{"formula": "InGaAlSb3", "sg": "P3m1, No. 156", "xc": "PBE", "remark": "doubtful", "single-crystal elastic constant C44 [GPa]": 22.37, "Poisson's ratio (Hill)": 0.267, "empirically estimated Vickers hardness [GPa]": 3.585, "longitudinal sound speed in the polycrystalline material [km/s]": 3.895, "aggregate shear-wave velocity VS [km/s]": 2.195, "θD from the mean sound velocity [K]": 228.1}
{"formula": "Al4TeSe2S", "sg": "P3m1, No. 156", "xc": "SevenNet-l3i5+D3(BJ) (machine-learned potential)", "single-crystal elastic constant C44 [GPa]": 5.97}
{"formula": "SiGe", "sg": "P3m1, No. 156", "xc": "PET-MAD-S 1.6 (machine-learned potential)", "single-crystal elastic constant C44 [GPa]": 41.43}
{"formula": "Ga2PSb", "sg": "P-4m2, No. 115", "xc": "SevenNet-l3i5 (machine-learned potential)", "single-crystal elastic constant C44 [GPa]": 36.11, "Poisson's ratio (Hill)": 0.277, "empirically estimated Vickers hardness [GPa]": 4.564, "longitudinal sound speed in the polycrystalline material [km/s]": 4.485, "aggregate shear-wave velocity VS [km/s]": 2.493, "θD from the mean sound velocity [K]": 282.9}
{"formula": "YAlN2", "sg": "P4/mmm, No. 123", "xc": "PET-MAD-S 1.6 (machine-learned potential)", "single-crystal elastic constant C44 [GPa]": 146.4}
{"formula": "hexagonal diamond Si", "sg": "P63/mmc", "observed": "Si (Fd-3m): Poisson's ratio = 0.28 (298 K); Si (cubic, Fd-3m): Knoop hardness = 1150 kgf/mm² (298 K), transverse speed of sound = 5.3 km/s; Si (diamond structure, Fd-3m): longitudinal speed of sound = 8433 m/s; Si (phase not stated): Debye temperature = 645 K (low temperature limit)", "xc": "PET-MAD-S 1.6 (machine-learned potential)", "single-crystal elastic constant C44 [GPa]": 45.99, "Poisson's ratio (Hill)": 0.237, "empirically estimated Vickers hardness [GPa]": 8.385, "longitudinal sound speed in the polycrystalline material [km/s]": 8.360, "aggregate shear-wave velocity VS [km/s]": 4.906, "θD from the mean sound velocity [K]": 594.4}
{"formula": "Sr2ZrTiO6", "sg": "Amm2, No. 38", "xc": "rigid-ion Morse (force field)", "remark": "doubtful", "single-crystal elastic constant C44 [GPa]": 90.31, "Poisson's ratio (Hill)": 0.257, "longitudinal sound speed in the polycrystalline material [km/s]": 7.784, "aggregate shear-wave velocity VS [km/s]": 4.454, "θD from the mean sound velocity [K]": 621.6}
{"formula": "ZrSi5C6", "sg": "R3, No. 146", "xc": "PET-OMAD-S (machine-learned potential)", "single-crystal elastic constant C44 [GPa]": 122.0, "Poisson's ratio (Hill)": 0.245, "longitudinal sound speed in the polycrystalline material [km/s]": 9.671, "aggregate shear-wave velocity VS [km/s]": 5.619, "θD from the mean sound velocity [K]": 829.9}
{"formula": "wurtzite indium phosphide", "sg": "P63mc, No. 186", "observed": "InP (F-43m): Poisson's ratio = 0.36, microindentation hardness = 540 kgf/mm², longitudinal speed of sound = 5.16 km/s, transverse speed of sound = 3.1 km/s; InP (zincblende, F-43m): Debye temperature = 321 K (300 K)", "xc": "PET-MAD-S 1.6 (machine-learned potential)", "single-crystal elastic constant C44 [GPa]": 24.47, "Poisson's ratio (Hill)": 0.302, "empirically estimated Vickers hardness [GPa]": 4.495, "longitudinal sound speed in the polycrystalline material [km/s]": 4.721, "aggregate shear-wave velocity VS [km/s]": 2.515, "θD from the mean sound velocity [K]": 283.4}
{"formula": "In2GaP3", "sg": "P3m1, No. 156", "xc": "PET-MAD-S 1.6 (machine-learned potential)", "single-crystal elastic constant C44 [GPa]": 31.85}
{"formula": "wurtzite mercury telluride", "observed": "HgTe (F-43m): Poisson's ratio = 0.344 (isotropic average of measured elastic constants), longitudinal speed of sound = 2.76 km/s (298 K), Debye temperature = 147.5 K (calorimetric, limit T to 0 K)", "xc": "r2SCAN", "single-crystal elastic constant C44 [GPa]": 11.04, "Poisson's ratio (Hill)": 0.349, "longitudinal sound speed in the polycrystalline material [km/s]": 2.741, "aggregate shear-wave velocity VS [km/s]": 1.321, "θD from the mean sound velocity [K]": 134.3}
{"formula": "SrPdZnGe2", "sg": "I-4m2, No. 119", "xc": "PET-OMat-S (machine-learned potential)", "single-crystal elastic constant C44 [GPa]": 33.50, "Poisson's ratio (Hill)": 0.306, "longitudinal sound speed in the polycrystalline material [km/s]": 3.964, "aggregate shear-wave velocity VS [km/s]": 2.097, "θD from the mean sound velocity [K]": 255.6}
{"formula": "α-tin monoxide", "case": "initialized in the P4/nmm phase", "xc": "r2SCAN+D3(BJ)-ATM", "single-crystal elastic constant C44 [GPa]": 29.91}
{"formula": "LuGa3", "sg": "Pm-3m, No. 221", "observed": "Debye temperature = 232 K (cubic AuCu3-type, single crystal, calorimetric, specific heat)", "xc": "r2SCAN", "single-crystal elastic constant C44 [GPa]": 44.78, "Poisson's ratio (Hill)": 0.259, "longitudinal sound speed in the polycrystalline material [km/s]": 3.983, "aggregate shear-wave velocity VS [km/s]": 2.273, "θD from the mean sound velocity [K]": 286.9}
{"formula": "ilmenite-type zinc metastannate", "sg": "R-3, No. 148", "xc": "PET-MAD-S 1.6 (machine-learned potential)", "single-crystal elastic constant C44 [GPa]": 36.01}
{"formula": "Au", "sg": "Fm-3m", "observed": "C44 = 42.1 GPa (cubic, single crystal), Poisson's ratio = 0.44 (293 K), longitudinal speed of sound = 3.281 km/s (298 K), transverse speed of sound = 1200 m/s (293 K, hard drawn), Debye temperature = 175 K (resistivity, electrical conductivity)", "xc": "PBE", "single-crystal elastic constant C44 [GPa]": 26.24, "Poisson's ratio (Hill)": 0.437, "longitudinal sound speed in the polycrystalline material [km/s]": 3.003, "aggregate shear-wave velocity VS [km/s]": 1.004, "θD from the mean sound velocity [K]": 129.9}